1. NiTa3W2 (Cm): r²SCAN atomic volume 16.3 Å3/atom
2. V2PtS6 (C2/m): r²SCAN+D3(BJ) minimum first-shell distance around V 2.356 Å, maximum first-shell bond length around vanadium 2.476 Å
3. ordered Zr0.5Ti0.5N (C2): r²SCAN+D3(BJ)-ATM theoretical E_gap 0.00 eV
4. Cs2SnH5F (I4mm), on the lattice of Rb2SnH5F: HSE theoretical E_gap 3.29 eV
5. Be4CsAs3 (P4/mmm), uniaxially strained by +1.5% along [001]: r²SCAN theoretical smallest valence-to-conduction band gap at the same k-point 1.185 eV
6. Ir3Pt5Co2Si5 (R3m), with the lattice vectors of Co2Pt5Ni3Si5: r²SCAN average nearest-neighbour interatomic distance 2.332 Å, average distance from the Ir site to its 8 nearest neighbors 2.498 Å
7. MnCuO2 (P-1): GGA-PBEsol atomic volume 11.2 Å3/atom [experiment: MnCuO2 (C2/m): volume 11.38 Å³/atom (diffraction)]
8. GaZnAsS (R3m), (0001)-plane biaxial strain: +1.6%: HSE atomic volume 22.1 Å3/atom
9. C14H16Cu2N8S4 (P-1), at 2 GPa: r²SCAN+rVV10 total magnetic moment per atom 0.05 μB per atom
10. PbReF6 (R-3m): SevenNet-0 (machine-learned potential) formation energy from the elements -2.07 eV per atom
11. PdV2Si2 (P4/mbm), (001)-plane biaxial strain: -2.25%: GGA-PBEsol average DOS within approximately ±0.2 eV of the Fermi level 0.828 states/eV per atom, E_strain 12.20 meV per atom, mean in-plane normal stress in the tension-positive convention -6.686 GPa
12. PdTaTe4 (Cm): rev-vdW-DF2 formation energy from the elements -0.28 eV per atom
13. Au5PtPdFe (Pmm2): HSE (remark: not the ground state) average DOS within approximately ±0.2 eV of the Fermi level 0.245 states/eV per atom, spin polarization near the Fermi level 2.82 %, largest single-site spin moment (m_max) 3.662 μ_B
14. CaFe2Si2 (I4/mmm): GGA-PBEsol atomic volume 14.9 Å3/atom
15. Ca2OsBiO6 (R-3): TASK (remark: doubtful) hole conductivity effective mass (directional harmonic mean) 1.839 mₑ
16. 4H-ZnS (P63mc): GGA-PBEsol atomic volume 19.2 Å3/atom [experiment: volume 19.81 Å³/atom (4-layer polytype, diffraction)]
17. Nb3P2 (P4/mbm): GGA-PBEsol atomic volume 15.1 Å3/atom
18. Tl3AsS3 (R3m), (0001)-plane biaxial strain: +1.6%: GGA-PBEsol lowest optical-branch frequency at the BZ center (negative for an imaginary mode) 19.15 cm-1
19. OsTa4 (I4/m): GGA-PBEsol (remark: without LO-TO splitting) top zone-centre optical mode 199 cm-1
20. Fe4EuCaSi4 (Cmmm): GGA-PBEsol unit-cell edge length a 5.528 Å, unit-cell parameter b 9.794 Å, unit-cell parameter c 5.525 Å, density 5.859 g cm⁻³, average nearest-neighbour interatomic distance 2.416 Å, minimum first-shell distance around Fe 2.256 Å
21. SrCa3SiGe (Pmc21): r²SCAN density 2.929 g cm⁻³, average nearest-neighbour interatomic distance 3.059 Å
22. GaSn3 (Pm-3m), with the lattice vectors of Cu3Ga: HISS average DOS within approximately ±0.2 eV of the Fermi level 0.302 states/eV per atom, second-order elastic constant C11 692.0 GPa, second-order elastic constant C12 772.8 GPa, second-order elastic constant C44 195.2 GPa
23. C4H5N3O2 (P1), +2% [010] uniaxial strain, lateral dimensions fixed: HSE06+BSE E_b (lowest direct exciton) 2.768 eV, spectral position of the lowest-energy bright exciton 2.246 eV
24. Cu4Pd5 (I4/mmm): HSE theoretical E_gap 0.00 eV
25. Hg6Pb2Se4Te3S (Fmm2): HSE atomic volume 33.6 Å3/atom
26. SnTeS4 (P2/m): r²SCAN+D3(BJ) unit-cell edge length a 5.933 Å, unit-cell parameter b 3.720 Å, unit-cell parameter c 6.472 Å, density 4.355 g cm⁻³, average nearest-neighbour interatomic distance 2.595 Å, conventional-cell β 90.04 degrees
27. lakargiite (ZrCaO3): r²SCAN photon energy at which the absorption coefficient reaches 10 μm⁻¹ 4.930 eV, reflectance at 589 nm 12.78 %, index of refraction at 589 nm 2.113, optical extinction coefficient at a wavelength of 589 nm 0.000, index of refraction at 193 nm 2.545, optical extinction coefficient at a wavelength of 193 nm 1.278 [experiment: refractive index 2.06 (orthorhombic perovskite, at 589 nm, greatest principal value)]
28. GeHf4C4Sn (I-4): DFT-LDA (remark: doubtful: it includes the strain energy of another functional's geometry) formation energy from the elements 0.15 eV per atom
29. InLaTeSe (R3m): SevenNet-0 (machine-learned potential) second-order elastic constant C44 13.51 GPa, Poisson's ratio (Voigt–Reuss–Hill average) 0.308, longitudinal sound velocity v_l (polycrystalline) 2.838 km s⁻¹, speed of sound (shear waves, polycrystal) 1.494 km s⁻¹, elastic-constant Debye temperature T_D 153.0 K
30. Ba2SrMoO6 (Fm-3m): r²SCAN formation energy from the elements -2.89 eV per atom
31. InLaCa2S4 (Imma), Imma-ordered, unlike-pair fraction 62%: r²SCANh (remark: doubtful: it includes the strain energy of another functional's geometry) total energy with respect to the P2/m-ordered phase 9.028 meV per atom
32. Sn2Pb2STe3 (Pmmm): PET-OMAD-S (machine-learned potential) formation energy from the elements -0.33 eV per atom